{"compound": "wurtzite GaP", "space_group": "P63mc", "method": "GFN1-xTB (tight binding)", "average volume per atom [Å3/atom]": 22.5, "lab value": "GaP (F-43m): volume 20.24 Å³/atom (diffraction)"}
{"compound": "orthorhombic MnNiAs", "space_group": "Pmm2", "method": "PBEsol", "formation enthalpy [eV atom⁻¹]": -0.22}
{"compound": "cubic Ca3PI3", "space_group": "Pm-3m", "method": "PBE", "volumetric mass density [g/cm³]": 3.698, "mean NN distance [angstrom]": 3.102, "lattice parameter a [angstrom]": 6.204, "mean distance d_avg of the 4 nearest atoms from the I site [angstrom]": 3.102}
{"compound": "NaLaTi2O6", "space_group": "Pmm2", "system": "at 5 GPa", "method": "LDA", "remark": "doubtful", "electron effective mass [m0]": 0.57}
{"compound": "trigonal ordered Mg0.5Zn0.5O", "space_group": "P3m1", "system": "ε_biax = -1% in the (10-10) plane", "method": "r2SCAN", "average volume per atom [Å3/atom]": 9.4}
{"compound": "YPbPS", "space_group": "P4/mmm", "system": "-4.5% biaxial strain in the (001) plane", "method": "RPBE", "density of states N(E) averaged over approximately EF ± 0.2 eV [states/eV per atom]": 0.041, "E(ε) − E(0) [meV atom⁻¹]": 66.93, "mean in-plane stress σ∥ (positive = tensile) [GPa]": -10.46}
{"compound": "hcp Li", "system": "ε_biax = +3.6% in the (11-20) plane", "method": "AM05", "density of states N(E) averaged over approximately EF ± 0.2 eV [states/eV per atom]": 0.495, "mean Fermi velocity ⟨vF⟩ [10⁵ m/s]": 7.947}
{"compound": "wurtzite BP", "space_group": "P63mc", "method": "PBEsol", "volumetric mass density [g/cm³]": 3.000, "mean NN distance [angstrom]": 1.953, "lattice parameter a [angstrom]": 3.181, "lattice parameter c [angstrom]": 5.277, "shortest interatomic distance involving B [angstrom]": 1.953, "lab value": "BP (F-43m): density 2.9 g/cm³"}
{"compound": "trigonal Au3Ag2Cu2Al2", "space_group": "P3m1", "system": "at the lattice parameters of Au3Ag2Cu2In2", "method": "PBEsol", "mean NN distance [angstrom]": 2.682, "mean distance d_avg of the 14 nearest atoms from the Al site [angstrom]": 2.982}
{"compound": "hexagonal La2O2S", "space_group": "P-3m1", "method": "PBE", "average volume per atom [Å3/atom]": 19.9, "lab value": "volume 19.70 Å³/atom (diffraction)"}
{"compound": "eulytine (Bi4Si3O12)", "method": "MACE-MPA-0 (machine-learned potential)", "average volume per atom [Å3/atom]": 14.9, "lab value": "volume 14.28 Å³/atom (diffraction)"}
{"compound": "K2LiSbI6", "space_group": "Fm-3m", "method": "PET-OMat-S (machine-learned potential)", "formation enthalpy [eV atom⁻¹]": -1.04}
{"compound": "Ca3Ce3CdPb", "space_group": "R-3m", "method": "PBEsol", "volumetric mass density [g/cm³]": 6.215, "mean NN distance [angstrom]": 3.367, "lattice parameter a [angstrom]": 6.734, "lattice parameter c [angstrom]": 17.56, "mean distance d_avg of the 12 nearest atoms from the Ce site [angstrom]": 3.440}
{"compound": "trigonal ordered In0.5Ga0.5N", "space_group": "P3m1", "system": "at a pressure of 9 GPa", "method": "PBEsol", "lattice parameter a [angstrom]": 3.291, "lattice parameter c [angstrom]": 5.422, "volumetric mass density [g/cm³]": 6.940, "mean NN distance [angstrom]": 1.960, "shortest Ga–X distance (X in the first shell) [angstrom]": 1.892, "longest center-to-vertex distance in the Ga coordination polyhedron [angstrom]": 1.985}
{"compound": "Ba2FeNbO6", "space_group": "P4/mmm", "system": "+3% uniaxial strain along [100]", "method": "PBEsol", "remark": "not the ground state", "theoretical E_gap [eV]": 0.00}
{"compound": "hexagonal FeSe", "method": "PBE", "density of states N(E) averaged over approximately EF ± 0.2 eV [states/eV per atom]": 1.157, "mean Fermi velocity ⟨vF⟩ [10⁵ m/s]": 1.386, "highest spin moment of any atom [μ_B]": 2.897}